Simulation summary

Calculations on W5GeSi4 [P4/mmm] with PBEsol yield a lowest optical phonon at the zone centre (negative if imaginary) of 19.15 cm⁻¹.
With r²SCAN, we obtain for InSr₅ [R32] a formation energy of -0.04 eV per atom.
Calculations on MoAl₂Ba₃O₉ [P3̄m1] (external pressure of 2 GPa) with PBEsol (remark: without LO-TO splitting) yield a highest zone-center phonon of 750 cm⁻¹.
With PBEsol, we obtain for ZnMgSeS [I4₁md] (remark: without LO-TO splitting) a highest zone-center phonon of 280 cm⁻¹.
With PBEsol, we obtain for Ta2CoAl3 [R-3m] (at 10 GPa) a volume of 13.7 Å³ per atom.
Calculations on Al₄InN₅ [I4̄m2] with r²SCAN yield a computed band gap of 2.67 eV. In experiments on Al0.8In0.2N (alloy, P63mc), the band gap is 4.44 eV (film, in the basal plane, 300 K, spectroscopic ellipsometry).
With MACE-MPA-0 (machine-learned potential), we obtain for InLi₂Pt [P4/mmm] a shear modulus (Hill average) of 29.82 GPa, a Young's modulus (Hill average) of 76.91 GPa, an elastic constant C11 of 106.0 GPa, an elastic constant C12 of 78.02 GPa, an elastic constant C13 of 40.32 GPa and an elastic constant C33 of 62.90 GPa.
With vdW-DF-cx, we obtain for Sn₂NbCa₃O₉ [P3̄m1] (remark: doubtful: it includes the strain energy of another functional's geometry) a formation energy of -2.42 eV per atom.
Calculations on magnesium indium selenide [I4̄2m] with MACE-MPA-0+D3(BJ) (machine-learned potential) yield a volume of 28.1 Å³ per atom.
With SCAN+rVV10, we obtain for PtSnZrS₄Se₂ [Cm] a hole mass (harmonic mean over directions) of 0.474 m_e.
Calculations on Sn₂Al₃RhLa₃ [P6̄2m] with r²SCAN yield a formation energy of -0.78 eV per atom.
With OFR2, we obtain for Co₈Pd [I4/mmm] (+3% (001) biaxial strain) a magnetic moment of 1.60 μB per atom.
Calculations on NbBaP₂O₈ [C2/m] with PBEsol (remark: without LO-TO splitting) yield a highest zone-center phonon of 1155 cm⁻¹.
Calculations on Sn₂CaSe₂S [Amm2] with PBEsol yield a density of 5.118 g/cm³, a mean distance to the nearest neighbour of 2.884 Å, a lattice constant a of 5.864 Å, a lattice constant b of 5.863 Å, a lattice constant c of 17.65 Å and a mean distance from S to its 6 nearest neighbours of 2.905 Å.
Calculations on NiAu₃ [P6₃/mmc] with AM05 yield a density of states within about 0.2 eV of the Fermi level of 0.598 states/eV per atom.
Calculations on In₅Li [P4/mmm] with PBEsol (remark: without LO-TO splitting) yield a highest zone-center phonon of 270 cm⁻¹.